Q: What does PBE give for Na3CuBr4 [P-43m]?
A: The volume is 32.4 Å³ per atom.

Task: estimate the PBEsol result for wurtzite GaP [P6$_{3}$mc].
Answer: volume 20.6 Å³ per atom
As measured, GaP (F-43m) has a volume of 20.24 Å³/atom (diffraction).

Q: What does PBEsol give for HfNb2CN2 [P3m1] (-1% biaxial strain in the (11-20) plane)?
A: The volume is 10.8 Å³ per atom.

Q: What does PBEsol give for Al3As2Sb [P3m1] (-1.5% uniaxial strain along [1-100])?
A: The volume is 24.8 Å³ per atom.

Q: What does PBE give for BaGe [Cmcm] (under uniaxial strain of +2% in the [001] direction)?
A: The volume is 34.3 Å³ per atom.
In experiments on unstrained BaGe (Cmcm), the volume is 32.45 Å³/atom (diffraction).

Q: What does PBE+U give for Mn$_{4}$Cr$_{3}$BaO$_{12}$ [R-3]?
A: The volume is 10.9 Å³ per atom.

Q: What does PBEsol give for AlIr$_{3}$ [Pm-3m]?
A: The volume is 13.9 Å³ per atom.

Task: estimate the LDA result for PdK$_{2}$C$_{2}$ [P-3m1] (under uniaxial strain of +2.4% in the [0001] direction).
Answer: volume 22.5 Å³ per atom